Calculations on AgInBi2O7 in I-4m2 (at 2.5 GPa) with GGA-PBEsol yield a volume of 14 Å3/atom.

Calculations on GeSi5 in P2/m (at 3 GPa) with HSE06@PBE yield a theoretical VBM–CBM gap of 1.0 eV.

With LDA, we obtain for InBi in Fm-3m an electronic DOS in a window of about ±0.2 eV centered on the Fermi energy of 0.640 states/eV per atom and a Fermi velocity averaged over the Fermi surface of 10.89 10⁵ m/s.

Calculations on a two-dimensional (2D) nanosheet of BiSbS3 with HSE06@PBE yield a theoretical minimum vertical band gap of 1.741 eV.

Calculations on SnGe4Si7 in Cm, #8 (+1.5% uniaxial strain along [010]) with r²SCAN yield an electron band mass of 0.29 mₑ.

Calculations on ScLaO3 in P3m1, #156 with GGA-PBEsol (remark: without LO-TO splitting) yield a highest optical phonon frequency at Γ of 576 cm⁻¹.

Calculations on Cu3PSb in P-6m2, #187 with PBE+D3 yield an electronic DOS in a window of about ±0.2 eV centered on the Fermi energy of 0.689 states/eV per atom.

With GGA-PBE, we obtain for ordered Hf0.25Zr0.75O2 in C222, #21 a theoretical minimum vertical band gap of 4.036 eV.

Calculations on Sc2CO in P-6m2, #187 with GGA-PBE yield an electronic DOS in a window of about ±0.2 eV centered on the Fermi energy of 0.061 states/eV per atom.

With WC, we obtain for TaRbO3 in Amm2, #38 a theoretical VBM–CBM gap of 2.4 eV.

Calculations on InGa2AlO6 in R3 with MACE-MPA-0 (machine-learned potential) yield a single-crystal elastic constant C44 of 74.02 GPa, a νH of 0.302, a longitudinal wave velocity of the polycrystalline aggregate of 6.984 km/s, a transverse sound velocity vt of the polycrystalline aggregate of 3.718 km/s and a Debye temperature derived from elastic moduli of 567.5 K.

With LDA, we obtain for ordered Ge0.5Si2.5N4 in Pm, #6 a cell length a of 7.627 Å, a b of 2.920 Å, a lattice constant c of 7.651 Å, a theoretical density of 3.651 g/cm³, an average nearest-neighbor distance of 1.731 Å and a conventional unit cell angle β of 119.8 deg.

With GGA-PBE, we obtain for ordered Sn0.5Ge0.5O2 in Cmmm, #65 (+3% uniaxial strain along [001], other dimensions held) a wavenumber of the lowest-lying optical phonon at the Brillouin zone centre (negative if imaginary) of 93.95 cm⁻¹.

With GGA-PBE, we obtain for PbGe in F-43m, #216 a volume of 33 Å3/atom.

Calculations on SbCl3 in R-3, #148 (at 1 GPa) with rSCAN (remark: doubtful) yield an electron band mass of 1.54 mₑ.

With GGA-PBEsol, we obtain for defect chalcopyrite Ga2HgS4 (+2% uniaxial strain along [001]) a volume of 22 Å3/atom. When unstrained Ga2HgS4 (I-4) is measured, the volume is 22.21 Å³/atom (diffraction).